GW (G0W0 from r²SCAN) gives RbPbTlBr₆ (space group #149) a theoretical lowest direct band-gap energy E_dir of 3.625 eV.

HSE06 predicts that Ga₄AlP₃As₂ (space group #160) has a theoretical lowest direct band-gap energy E_dir of 2.140 eV.

LAK predicts that SnSiO₄ (space group #20) has a theoretical lowest direct band-gap energy E_dir of 3.650 eV.

HSEsol predicts that NaHS (space group #160) has a theoretical lowest direct band-gap energy E_dir of 4.220 eV.

PBEsol gives Pb₃Zr₂TiO₉ (space group #156) a theoretical lowest direct band-gap energy E_dir of 2.827 eV.

DD-RSH-CAM predicts that GaSeF (space group #11) has a theoretical lowest direct band-gap energy E_dir of 4.752 eV.

SOGGA predicts that MgCdO2 (space group R3m) (at 4 GPa) has a theoretical lowest direct band-gap energy E_dir of 0.670 eV.

LDA predicts that MgZnO₂ (space group #156) (-1% biaxial strain in the (0001) plane) has a theoretical lowest direct band-gap energy E_dir of 1.573 eV. In experiments on MgZnO2 (alloy, P63mc), the band gap is 4.5 eV (film).

DD-r²SCANH predicts that InB₄P₄Sb (space group #82) (on the lattice of GaB4P4Sb) has a theoretical lowest direct band-gap energy E_dir of 2.163 eV.

HSE06 predicts that SrCaGe₂Se₄ (space group #10) has a theoretical lowest direct band-gap energy E_dir of 1.977 eV.

GW (G0W0 from HSE06) gives GaY₂BP₄ (space group #6) (on the lattice of GaIn2BP4) a theoretical lowest direct band-gap energy E_dir of 0.745 eV.

B3LYP gives cubic antiperovskite Ca₃NBi (at 0.5 GPa) a theoretical lowest direct band-gap energy E_dir of 1.584 eV.

PBEsol predicts that BaMg₃Te₄ (space group #194) has a theoretical lowest direct band-gap energy E_dir of 1.378 eV.

HSE06 gives Na₂SnGeCl₆ (space group #146) (-1.5% uniaxial strain along [1-100]) a theoretical lowest direct band-gap energy E_dir of 4.710 eV.

HSE06 predicts that Zn₃PI₃ (space group #6) (-1.2% uniaxial strain along [100]) has a theoretical lowest direct band-gap energy E_dir of 3.030 eV.

evGW0@r²SCAN predicts that Mg₄HfGe₃O₁₂ (space group #2) has a theoretical lowest direct band-gap energy E_dir of 5.953 eV.

HISS predicts that YSc₃Ga₂N₆ (space group #10) has a theoretical lowest direct band-gap energy E_dir of 2.259 eV.

QSGW gives LiSc2TaO6 (space group R3) (+0.75% biaxial strain in the (0001) plane) a theoretical lowest direct band-gap energy E_dir of 7.657 eV.

DSH gives GaAlBP₃ (space group #156) a theoretical lowest direct band-gap energy E_dir of 1.892 eV.

WC predicts that CuPt-ordered GaAlAs2 (space group R3m) has a theoretical lowest direct band-gap energy E_dir of 0.771 eV.

vdW-DF2 gives Mg6ZrO8 (space group Fm-3m) a theoretical lowest direct band-gap energy E_dir of 4.326 eV.

PBEsol+SOC gives Sr₂MgBN₃ (space group #123) a theoretical lowest direct band-gap energy E_dir of 0.827 eV.

evGW0@r²SCAN predicts that Sr₂InTaO₆ (space group #225) (on the lattice of Sr2FeTaO6) has a theoretical lowest direct band-gap energy E_dir of 6.969 eV. Measurements on unstrained Sr2InTaO6 (P21/c) find a band gap of 3.84 eV (powder, diffuse reflectance).

DD-RSH-CAM gives Na₂HgTe₂ (space group #139) a theoretical lowest direct band-gap energy E_dir of 2.720 eV.

PBEsol gives Sr₂AuO₂I (space group #166) a theoretical lowest direct band-gap energy E_dir of 2.408 eV.

HSE06 gives Sr₂AgO₂I (space group #166) (on the lattice of Sr2AgO2Br) a theoretical lowest direct band-gap energy E_dir of 4.166 eV.

TPSSh gives MgTiRhAl (space group #216) (on the lattice of MgTiRhGa) a theoretical lowest direct band-gap energy E_dir of 1.828 eV.

HSE06 gives α-GeTe (+3% uniaxial strain along [11-20], other dimensions held) a theoretical lowest direct band-gap energy E_dir of 1.109 eV.

r2SCAN predicts that Bi₄O₇ (space group #2) has a theoretical lowest direct band-gap energy E_dir of 1.657 eV. As measured, Bi4O7 (P-1) has a band gap of 1.82 eV (powder, UV-vis diffuse reflectance).

PBEsol gives ScInS₂ (space group #166) (-1.5% biaxial strain in the (0001) plane) a theoretical lowest direct band-gap energy E_dir of 1.147 eV.

GW (G0W0 from PBEsol) gives Zn₅S₂SeTe₂ (space group #160) (+0.5% uniaxial strain along [1-100]) a theoretical lowest direct band-gap energy E_dir of 1.182 eV.

PBE0 gives ScSi₂TaO₈ (space group #82) a theoretical lowest direct band-gap energy E_dir of 6.071 eV.